First-principles data

Q: What does r2SCAN give for BiBeLi in F4̄3m, No. 216?
A: The magnetic moment is 0.00 Bohr magnetons per atom.

Task: estimate the r2SCAN+U result for ReWK₂O₆ in Fm3̄m, No. 225.
Answer: magnetic moment 0.00 Bohr magnetons per atom

Task: estimate the r2SCAN result for InZn₄Pt₆Na in Cmmm, No. 65.
Answer: shear modulus G 60 GPa and E-modulus 160 GPa

Task: estimate the PBE result for Hf2N2S in P-3m1.
Answer: bulk modulus B 165 GPa

Task: estimate the r2SCAN+U result for tetragonal bismuth iron oxide.
Answer: magnetic moment 0.00 Bohr magnetons per atom
In the lab, BiFeO3 (perovskite) shows a saturation moment per atom of 0.01 μB (in a saturating field, 5 K, weak ferromagnetism of canted antiferromagnet, epitaxial film, SQUID magnetometry).

Task: estimate the r2SCAN result for SnRu₂Th in Fm3̄m, No. 225.
Answer: crystal density 11.85 g/cc, energy relative to competing phases 106 meV atom⁻¹, crystal binding energy relative to isolated atoms 5.85 eV atom⁻¹ and N(E_F) 0.17 per eV per atom

Task: estimate the r2SCAN+rVV10 result for Cu₂CsCl₃ in Cmcm, No. 63.
Answer: volume per atom 24.4 Å³/atom
Experimentally, it has a volume of 26.35 Å³/atom (diffraction).

Task: estimate the r2SCAN+U result for Co₂BaO₄ in Imm2, No. 44.
Answer: maximum local moment m_max 2.72 μ_B, saturation magnetic polarisation J_s 0.00 T and E(lowest non-FM order) − E(FM) -233 meV per magnetic atom

Q: What does r2SCAN+U give for Ni₂Li₇Cl₁₁ in C2/m, No. 12 (remark: the magnetic order is undecided)?
A: The magnetic moment is 0.20 Bohr magnetons per atom.

Q: What does r2SCAN give for MoNiKF₆ in F4̄3m, No. 216?
A: The ΔE_f is -2.59 eV atom⁻¹.

Task: estimate the HSE06 result for MnCl2 in Pnnm.
Answer: calculated bandgap energy 4.75 eV

Q: What does PBE give for CoYBN in P4/nmm, No. 129?
A: The volume per atom is 11.3 Å³/atom.